Formula, Symmetry, Theory, Remark, Result, expt.
Pb5S2I6, C2/m, HSE, -, calculated least direct gap 2.45 eV; calculated band gap with spin-orbit coupling 1.93 eV; calculated least direct gap with spin-orbit coupling 1.98 eV, "band gap 1.73 eV (diffuse reflectance), optical gap 2.0 eV (approximate value, reflection spectra)"
WO3, Im-3, HSE, -, calculated least direct gap 2.07 eV; calculated band gap with spin-orbit coupling 1.89 eV; calculated least direct gap with spin-orbit coupling 1.89 eV, "WO3 (P21/c): smallest direct gap 3.5 eV (direct optical gap, photoelectrochemical), band gap 2.62 eV"
LiNa₂S₄U, "P2/m, monoclinic", HSE, -, calculated least direct gap 2.38 eV, -
ClSe₄W, "P-1, triclinic", r²SCAN+rVV10, -, calculated least direct gap 1.55 eV; calculated band gap with spin-orbit coupling 1.27 eV, -
LaOSe, "I4/mmm, tetragonal", HSE, -, calculated least direct gap 2.12 eV; calculated band gap with spin-orbit coupling 1.96 eV; calculated least direct gap with spin-orbit coupling 1.96 eV, -
RaH2Cl4, Fddd, HSE, -, calculated least direct gap 6.85 eV; calculated band gap with spin-orbit coupling 6.81 eV; calculated least direct gap with spin-orbit coupling 6.81 eV, -
Mo₂O₇Sm₂, "I4₁/a, tetragonal", HSE, 4f levels left out, calculated least direct gap 1.37 eV, -
Fr₂H₅Mn, "I4mm, tetragonal", HSE, -, calculated least direct gap 3.16 eV; calculated band gap with spin-orbit coupling 3.06 eV, -
ErK₃Pr₂Te₆, "C2/m, monoclinic", HSE, 4f levels left out, calculated least direct gap 2.48 eV; calculated band gap with spin-orbit coupling 1.60 eV; calculated least direct gap with spin-orbit coupling 2.36 eV, -
AlCuS₄Zr, "Imma, orthorhombic", r²SCAN, -, calculated least direct gap 0.21 eV, -
LiC2O2, C2/m, r²SCAN, -, calculated least direct gap 2.92 eV, -
I₆MgPu₂, "C2/m, monoclinic", HSE, -, calculated least direct gap 1.10 eV, -
CsCuF₄, "I4/mcm, tetragonal", HSE, -, calculated least direct gap 4.16 eV; calculated band gap with spin-orbit coupling 4.14 eV, -
FeK₄O₄, "P-1, triclinic", HSE, -, calculated least direct gap 2.62 eV, -
Mg₂O₈V₃, "P6₃mc, hexagonal", HSE, -, calculated least direct gap 2.48 eV, -
AgCl₅KLa, "C2/c, monoclinic", HSE, -, calculated least direct gap 5.04 eV; calculated band gap with spin-orbit coupling 5.02 eV; calculated least direct gap with spin-orbit coupling 5.02 eV, -